Task: estimate the SevenNet-l3i5 (machine-learned potential) result for ilmenite-type MnGeO3 (-1.2% uniaxial deformation along [0001]).
Answer: volume per atom 10.8 Å³/atom
Experiment gives unstrained MnGeO3 (Pbca) a volume of 12.20 Å³/atom (diffraction).

Task: estimate the PBEsol+D3 result for trigonal Pb2MgSeTe2 (space group P3m1, No. 156) (at a pressure of 3 GPa).
Answer: volume per atom 26.9 Å³/atom

Q: What does rigid-ion Morse (force field) give for scheelite ZrGeO4?
A: The volume per atom is 10.5 Å³/atom.
When ZrGeO4 (I41/a) is measured, the volume is 10.41 Å³/atom (diffraction).

Q: What does DFT-PBEsol give for orthorhombic Pt4Ni2Ge2Si (space group Amm2, No. 38)?
A: The volume per atom is 13.9 Å³/atom.

Task: estimate the DFT-PBE result for hexagonal Tl3Al (space group P-6m2, No. 187).
Answer: volume per atom 28.1 Å³/atom

Task: estimate the SevenNet-0 (machine-learned potential) result for orthorhombic HfZrNbN3 (space group Imm2, No. 44).
Answer: volume per atom 11.7 Å³/atom

Q: What does DFT-PBE give for tetragonal SmCo4C4 (space group P42/nmc, No. 137)?
A: The volume per atom is 9.4 Å³/atom.

Task: estimate the DFT-PBE result for monoclinic Cd2Hg2S2TeSe (space group Pm, No. 6) (+2.4% uniaxial deformation along [001]).
Answer: volume per atom 30.1 Å³/atom

Q: What does PBE+D3(BJ) give for InGa3Se3S (space group P3m1) (+0.8% biaxial strain in the (0001) plane)?
A: The volume per atom is 24.9 Å³/atom.

Task: estimate the PET-OMat-S+D3(BJ) (machine-learned potential) result for rock-salt SrSe.
Answer: volume per atom 30.1 Å³/atom
In the lab, it shows a volume of 30.23 Å³/atom (diffraction).

Task: estimate the PBE+D3 result for trigonal CdHgZn2S4 (space group P3m1, No. 156).
Answer: volume per atom 22.3 Å³/atom

Q: What does DFT-PBEsol give for trigonal Cu2MnN2 (space group P-3m1, No. 164)?
A: The volume per atom is 9.4 Å³/atom.

Q: What does GFN1-xTB (tight binding) give for tetragonal GaAl2As3 (space group I-4m2, No. 119)?
A: The volume per atom is 22.4 Å³/atom.

Q: What does DFT-PBE give for cubic ZrMoRuAu (space group F-43m, No. 216) (at a pressure of 2 GPa)?
A: The volume per atom is 17.2 Å³/atom.

Q: What does rev-vdW-DF2 give for monoclinic Cd2AsPTe6 (space group Cm, No. 8)?
A: The volume per atom is 32.8 Å³/atom.

Q: What does DFT-PBEsol give for hexagonal HfWN2 (space group P-6m2, No. 187)?
A: The volume per atom is 10.8 Å³/atom.